{"compound": "(100)-oriented AlMnCo2 surface", "space_group": "Fm-3m", "method": "DFT-r2SCAN", "γ_surf [J/m^2]": 2.3}
{"compound": "Ni5O8", "space_group": "R-3m", "method": "r2SCAN+U", "K0 [GPa]": 131}
{"compound": "SbNOF6", "space_group": "P21", "method": "DFT-HSE06", "calculated direct band gap [eV]": 5.11}
{"compound": "VYB4", "space_group": "P6/mmm", "system": "spin-orbit: if heavy", "method": "DFT-r2SCAN", "electrical resistivity of a square nanowire 8 nm wide at 300 K (r2SCAN, with any SOC correction) [μΩ-cm]": 22.7}
{"compound": "Al4Be2Co", "space_group": "Cmcm", "method": "DFT-r2SCAN", "formation energy per atom [eV atom⁻¹]": -0.2}
{"compound": "SrSiTeO6", "space_group": "P312", "method": "DFT-r2SCAN", "total (electronic + ionic) dielectric constant": 9}
{"compound": "ordered Sc0.5Al0.5N", "space_group": "Pna21", "method": "DFT-r2SCAN", "total (electronic + ionic) dielectric constant": 12}
{"compound": "Nb2SrSi4O14", "space_group": "Pc", "method": "DFT-HSE06", "calculated band gap [eV]": 5.4}
{"compound": "HgMgSeS", "space_group": "R3m", "method": "r2SCAN+rVV10", "atomic volume [Å³/atom]": 26}
{"compound": "GeN", "space_group": "Cmc21", "method": "DD-r2SCANH with spin-orbit coupling", "difference between the lowest direct and fundamental band gaps (E_dir − Eg) in DD-r2SCANH [eV]": 0.00}
{"compound": "MoB3As5", "space_group": "P3m1", "system": "temperature: 300, mass of: Mo, mass: 184.0", "method": "Boltzmann equation in r2SCAN, with Mo's mass set to 184", "r2SCAN Boltzmann-transport lattice thermal conductivity κ_lat at 300 K, averaged over x, y and z, with the mass of one element artificially changed [W m⁻¹ K⁻¹]": 78.64, "lattice thermal conductivity along the most conductive direction at 300 K (BTE, r2SCAN, atomic mass of one element changed) [W m⁻¹ K⁻¹]": 104.58, "smallest principal component of the lattice thermal conductivity tensor at 300 K from the Boltzmann transport equation with r²SCAN and a modified mass for one element [W m⁻¹ K⁻¹]": 26.75, "κ_lat anisotropy ratio (max/min) at 300 K from the r2SCAN phonon BTE with mass substitution on a single element": 3.91, "mean phonon thermal conductivity of the isotopically pure crystal at 300 K from the Boltzmann transport equation in r2SCAN, with the mass of one element altered [W m⁻¹ K⁻¹]": 85.33, "average phonon linewidth-to-frequency ratio at 300 K from the r2SCAN Boltzmann transport equation with the mass of one element modified [%]": 0.10}
{"compound": "germanium(II) selenide", "space_group": "Pmc21", "method": "optB86b-vdW", "formation energy per atom [eV atom⁻¹]": -0.2, "measured": "GeSe (Pnma): formation enthalpy = -50.3 kJ/mol (298.15 K)"}
{"compound": "Zn4PdO5", "space_group": "P42/mmc", "method": "DFT-r2SCAN", "ε_elec from r2SCAN": 5.00}
{"compound": "(11-20)-oriented Mo2Ti surface", "space_group": "P-3m1", "method": "r2SCAN+rVV10", "vacuum work function [eV]": 4.6}
{"compound": "half-Heusler PbNiTi", "method": "DFT-r2SCAN", "mass per unit volume [g/cm3]": 9.64, "E_compound − E_competing phases [meV atom⁻¹]": -31, "cohesive energy per atom [eV atom⁻¹]": 4.35}
{"compound": "Ca3AsSe", "space_group": "P3m1", "method": "DFT-r2SCAN", "net magnetic moment μ [μB per atom]": 0.0}
{"compound": "Pt2Ni2Co", "space_group": "C2/m", "method": "r2SCAN+rVV10", "shear modulus [GPa]": 92, "modulus of elasticity in tension [GPa]": 245}
{"compound": "GaZn2AgSe4", "space_group": "I-42m", "method": "DFT-r2SCAN", "mass per unit volume [g/cm3]": 5.45, "E_compound − E_competing phases [meV atom⁻¹]": 9, "cohesive energy per atom [eV atom⁻¹]": 3.03}
{"compound": "SnTi5Hf5CoYCa3O28", "space_group": "P1", "method": "DFT-HSE06", "calculated direct band gap [eV]": 4.13, "calculated E_gap with SO coupling [eV]": 4.05}
{"compound": "NiGe2O5", "space_group": "R3", "system": "temperature: 300", "method": "DFT-HSE06", "remark": "without scattering by spins", "BTE-calculated κ_latt in the direction of easiest heat flow at 300 K (DFT-HSE06) [W m⁻¹ K⁻¹]": 9.20, "directionally averaged lattice thermal conductivity κL of the isotopically pure crystal at 300 K from the HSE06 phonon BTE [W m⁻¹ K⁻¹]": 7.88, "lattice contribution to the a-axis thermal conductivity at 300 K (HSE06 + BTE) [W m⁻¹ K⁻¹]": 9.20, "BTE-calculated LTC along the b axis at 300 K using HSE06 [W m⁻¹ K⁻¹]": 9.20, "lattice thermal cond. κ_latt ∥ c (T = 300 K, HSE06, Boltzmann eq.) [W m⁻¹ K⁻¹]": 5.02}
{"compound": "Cs9Pt3In5", "space_group": "P-6m2", "method": "DFT-r2SCAN", "net magnetic moment μ [μB per atom]": 0.0}
{"compound": "Sr2SnAsF3", "space_group": "P3m1", "method": "HSE06 with spin-orbit coupling", "fraction of the CBM spin texture along a single axis (HSE06) [%]": 50, "spin splitting at the bottom of the conduction band with the HSE06 hybrid functional [meV]": 0.000, "HSE06+SOC band gap [eV]": 2.26, "HSE06 spin-splitting energy ΔE at the VBM [meV]": 0.000, "ΔSO (HSE06+SOC) [eV]": 0.359, "HSE06 k-linear spin-splitting coefficient at the VBM [eV Å]": 0.00}
{"compound": "TaNi2Nd3O9", "space_group": "P21/c", "method": "Boltzmann equation in r2SCAN+U", "remark": "without scattering by spins", "mean phonon thermal conductivity κph at 300 K calculated using r2SCAN with a Hubbard U correction [W m⁻¹ K⁻¹]": 3.11}
{"compound": "AlCuLa2O6", "space_group": "R-3", "method": "r2SCAN+U", "atomic volume [Å³/atom]": 11}
{"compound": "NiWNa6As4", "space_group": "I222", "method": "r2SCAN+rVV10", "atomic volume [Å³/atom]": 22}
{"compound": "corundum-type chromium sesquioxide", "system": "gap: own, wavelength: 193, thickness: 500", "method": "DFT-r2SCAN", "calculated blueshift of the optical absorption onset from the electronic band gap [eV]": 0.07, "calculated EP at the smallest direct gap [eV]": 0.04, "n at 193 nm": 2.04, "Δn at 193 nm": 0.271, "measured": "refractive index = 2.5 (at 671 nm)"}
{"compound": "PbSr4O5", "space_group": "C2/m", "method": "DFT-r2SCAN", "mass per unit volume [g/cm3]": 6.13, "E_compound − E_competing phases [meV atom⁻¹]": 26, "cohesive energy per atom [eV atom⁻¹]": 5.01}
{"compound": "zinc metatitanate", "space_group": "P1", "method": "r2SCANh", "formation energy per atom [eV atom⁻¹]": -2.7, "measured": "ZnTiO3 (R-3): formation enthalpy = -309.1 kcal/mol (298 K)"}
{"compound": "YBC", "space_group": "Cmcm", "method": "DFT-r2SCAN", "mass per unit volume [g/cm3]": 4.76, "E_compound − E_competing phases [meV atom⁻¹]": 54, "cohesive energy per atom [eV atom⁻¹]": 6.52, "D(EF) [per eV per atom]": 0.19}
{"compound": "defect chalcopyrite zinc indium telluride", "system": "carriers: both", "method": "HSE06 with spin-orbit coupling where it matters, averaged at 300 K", "average hole effective mass (HSE06) [m_0]": 0.49}
{"compound": "Pd3Mn", "space_group": "P63/mmc", "method": "DFT-r2SCAN", "atomic volume [Å³/atom]": 15, "measured": "Pd3Mn (I4/mmm): volume = 14.83 Å³/atom (diffraction)"}
{"compound": "MgCa2N", "space_group": "R-3m", "method": "DFT-r2SCAN", "mass per unit volume [g/cm3]": 2.06, "E_compound − E_competing phases [meV atom⁻¹]": 61, "cohesive energy per atom [eV atom⁻¹]": 3.31, "D(EF) [per eV per atom]": 0.31}